Calculated properties

DFT-r2SCAN run on RhCuAl4 (space group #123) finished: density ρ = 4.622 g/cm³, average nearest-neighbor distance ⟨d_NN⟩ = 2.525 angstrom, a = 4.254 angstrom, cell length c = 5.447 angstrom, average distance from the Rh site to its 10 nearest neighbors = 2.565 angstrom
PBEsol+U run on HfZr2TiS8 (space group P-4m2) finished: calculated bandgap = 0.60 eV
DFT-PBE run on Ga3P2As (space group Imm2), +2.4% uniaxial strain along [001] finished: maximum distance from P to its first-shell neighbors = 2.406 angstrom, mean lateral strain ε_lat = -0.672 %
WC run on calcite-type vanadium borate, FM state finished: density of states within about 0.2 eV of the Fermi energy = 0.425 states/eV per atom, spin polarization around the Fermi energy = 100 %, largest atomic spin magnetic moment = 1.755 Bohr magnetons
DFT-r2SCAN run on beta-TaNO (space group P21/c), -3.6% uniaxial strain along [001] finished: maximum distance from Ta to its first-shell neighbors = 2.147 angstrom, mean lateral strain ε_lat = 0.854 %
PET-OMAD-S (machine-learned potential) run on SnSi3Ge4 (space group Amm2), +2.4% biaxial strain in the (001) plane finished: strain energy E_s = 7.954 meV per atom, average in-plane stress (σ_xx + σ_yy)/2 (tensile > 0) = 2.285 GPa
DFT-PBEsol run on sanmartinite (zinc tungstate), uniaxial strain ∥ [100]: -0.75% finished: atomic volume = 10.9 Å³/atom; vs experiment: unstrained ZnWO4 (P2/c): volume 11.07 Å³/atom (293 K, diffraction)
DFT-PBEsol run on LiAgF2 (space group Cm), -2.4% uniaxial strain along [100] finished: m_e* = 0.76 m₀